Compound, Symmetry, Functional, Average volume per atom [Å³/atom], measured
SnCu3, P6_3/mmc, MACE-MPA-0 (machine-learned potential), 14.5, "SnCu3 (Cmcm): volume = 14.29 Å³/atom (293 K, diffraction)"
OsMgO3, R-3c, DFT (PBE), 10.7, -